## Al3SbTe3 (Pmm2, #25)
r2SCAN+D4 results
net magnetic moment μ: 0.00 Bohr magnetons per atom

## pyrochlore Mn2O7Y2
r²SCAN results
net magnetic moment μ: 0.55 Bohr magnetons per atom
experimental value: saturation moment per atom = 0.4818 μB (powder, 5 K, magnetization versus field)

## AlO32W8Y7 (Fmm2, #42)
r2SCAN+U results
remark: the magnetic order is undecided
net magnetic moment μ: 0.17 Bohr magnetons per atom

## ScO (Fm-3m)
GGA-PBEsol results
net magnetic moment μ: 0.00 Bohr magnetons per atom

## GdBi31O16Se31S (P4mm)
r2SCAN+rVV10 results
remark: the magnetic order is undecided
net magnetic moment μ: 0.09 Bohr magnetons per atom

## F2HfO11P2Ta2 (P21, #4)
r2SCAN+rVV10 results
net magnetic moment μ: 0.00 Bohr magnetons per atom

## C9Cl2Mg10N18 (P-3m1, #164)
r2SCAN+rVV10 results
net magnetic moment μ: 0.00 Bohr magnetons per atom

## Cs2O4SiSr (P21/m, #11)
r²SCAN results
net magnetic moment μ: 0.00 Bohr magnetons per atom

## Hf2O9RbY3 (P21, #4)
r2SCAN+rVV10 results
net magnetic moment μ: 0.00 Bohr magnetons per atom

## AlBiTa6 (P4mm, #99)
GGA-PBEsol results
net magnetic moment μ: 0.00 Bohr magnetons per atom

## Cd16Ge15N32Ru (P1, #1)
r2SCANh results
net magnetic moment μ: 0.00 Bohr magnetons per atom

## Co2RuSc8 (C2/m, #12)
r2SCAN+rVV10 results
net magnetic moment μ: 0.00 Bohr magnetons per atom